Calculated properties

Crystal	Symmetry	System	Theory	Remark	Calculated direct band gap [eV]	measured
ordered Sc<sub>0.75</sub>In<sub>0.25</sub>N	C2/m	P = 1.5 GPa	PBE	-	1.434	-
As<sub>4</sub>P<sub>3</sub>I<sub>3</sub>	-	freestanding sheet	HSE06@PBE	-	0.637	-
ordered Mg<sub>0.5</sub>Zn<sub>0.5</sub>Se	Cmmm	-	HSE06	-	2.822	-
ordered BaZr<sub>0.5</sub>Ti<sub>0.5</sub>O<sub>3</sub>	P4/mmm	-	HSE06	-	3.447	-
ordered Hf<sub>0.75</sub>Zr<sub>0.25</sub>O<sub>2</sub>	P-4m2	+3% biaxial strain parallel to (100)	WC	-	4.165	-
BiSb<sub>3</sub>Se<sub>6</sub>	-	freestanding sheet, in-plane ε<sub>xx</sub> = ε<sub>yy</sub> = +2.25%	HSE06@PBE	-	1.253	-
scandium sodium fluoride (ScNaF<sub>4</sub>)	R-3m	-	GW (G0W0 from PBE)	-	10.68	-
titanium oxide (TiO<sub>2</sub>)	Pca2<sub>1</sub>	using the HfO<sub>2</sub> cell parameters	PBEsol0	-	4.116	unstrained TiO2 (anatase, I41/amd): smallest direct gap = 3.5 eV
h-BN	-	-3% strain along the [11-20] axis, no transverse cell relaxation	rev-vdW-DF2	-	3.632	BN (hexagonal (h-BN), P63/mmc): smallest direct gap = 6.4 eV (film, 300 K, photocurrent spectroscopy)
ordered Sn<sub>0.25</sub>Ge<sub>0.75</sub>Se<sub>0.75</sub>Te<sub>0.25</sub>	Pm	under uniaxial strain of +0.75% in the [010] direction	HSE06@PBE	-	1.018	-
TiBr2	-	sheet, +1.2% uniaxial strain along a shortest lattice vector	HSE06	-	0.859	-
Sr<sub>2</sub>InSbN<sub>4</sub>	C2/m	+1.5% biaxial strain parallel to (001)	GLLB-SC	-	1.692	-
ZrSi<sub>4</sub>C<sub>5</sub>	R3m	-	HSE06	-	1.304	-
SiO<sub>2</sub>	C2/c	under uniaxial strain of +3% in the [001] direction	HSE06@PBE	-	7.263	unstrained SiO2 (P42/mnm): optical gap = 8.75 eV (single crystal, 290 K, optical absorption threshold)
ordered TlGaSe<sub>0.5</sub>Te<sub>1.5</sub>	Fmm2	-1% biaxial strain parallel to (100)	PBEsol	doubtful: the gap is so narrow that the bands may be crossed or inverted	0.177	-
niobium oxide (NbO<sub>2</sub>)	I4<sub>1</sub>/a	under uniaxial strain of -1.6% in the [001] direction	PBE	-	0.573	-